formula & symmetry & case & functional & result & observed \\
\hline
BaGdO2F(130) surface & Imma & - & r2SCAN & surface formation energy 0.87 J/m² & - \\
Si2O3Te & P21 & (100) surface & r²SCAN+rVV10 & E_vac − E_VBM 5.79 eV & - \\
Cu2Mg5Zn10Te16 & I-42m & V_{Zn}[0], at the Zn-rich extreme & r2SCAN & formation energy 1.80 eV & - \\
BeZn2P6 & Pna2_1 & - & r2SCAN & bulk modulus B 80 GPa & - \\
dicalcium ferrite & Pnma & - & r²SCAN+U & maximum local moment m_max 3.89 μB; magnetization 0.00 T; energy change from FM to the most stable non-FM ordering -234 meV per magnetic atom & ordered moment 4.5 μB (for Fe, 4.2 K) \\
Pt2HfIn & Fm-3m & (331) surface & PBEsol & work function 4.45 eV & - \\
LiZrNbN3 & Cmcm & - & PBEsol & ρ 6.09 g/cc; formation energy with respect to competing phases 60 meV/atom; density of states at the Fermi level 0.21 per eV per atom & - \\
Zr4TiN5 & I4/m & - & r2SCAN & bulk modulus B 263 GPa & - \\
TiW2B4(114) surface & Immm & - & r2SCAN & surface formation energy 2.96 J/m² & - \\
TaTc24Ge4(100) surface & I-43m & - & r2SCAN & surface formation energy 2.12 J/m² & - \\
Ti4NbN5 & P63/mmc & - & r2SCAN & ΔEf -1.83 eV/atom & - \\
TiTe4(111) surface & P4/mcc & - & r²SCAN+rVV10 & work function 4.77 eV & - \\
PdSiSe & P213 & - & r2SCAN & modulus of rigidity 62.8 GPa; elastic modulus 160 GPa & - \\
Cr5O12 & P2_13 & - & r²SCAN+U & ΔEf -1.83 eV/atom & Cr5O12 (Pbcn): formation enthalpy -2935.1 kJ/mol (298 K) \\
Y6WO12 & R-3 & - & r2SCAN & net magnetization 0.00 Bohr magnetons per atom & - \\
hexagonal antiperovskite Ba3SbN & - & - & r2SCAN & modulus of rigidity 13 GPa; elastic modulus 34 GPa & - \\
LiCu3AlSbO6 & C2/c & - & r2SCAN & ΔEf -1.66 eV/atom & - \\
Al2SiS2 & P-3m1 & - & HSE06 & calculated direct band gap 2.00 eV & - \\
HfIr(010) surface & Cmcm & - & r2SCAN & surface formation energy 1.92 J/m² & - \\
NaTi3VO3(0001) surface & R3m & - & r²SCAN+rVV10 & surface formation energy 1.07 J/m² & - \\
manganese monogermanide & P2_13 & - & r2SCAN & modulus of rigidity 57 GPa; elastic modulus 138 GPa & - \\
molybdenum(VI) oxide & P2_12_12_1 & - & HSE06 & calculated direct band gap 4.06 eV & MoO3 (orthorhombic alpha-MoO3, Pnma): smallest direct gap 3.2 eV (nanostructure, diffuse reflectance spectroscopy) \\
K2LaSb3O10 & P23 & - & r2SCAN & mean linear thermal expansion coefficient at 300 K within the full quasi-harmonic approximation (r2SCAN) 7.9 ppm/K; proportion of the positive part of the thermal expansion coefficient α at 300 K cancelled by phonons with Grüneisen parameter γ < 0, from the r2SCAN functional 0.00 % & - \\
Li2SiTeO6 & R3 & - & r²SCAN+rVV10 & mean atomic volume 9.7 Å3/atom & - \\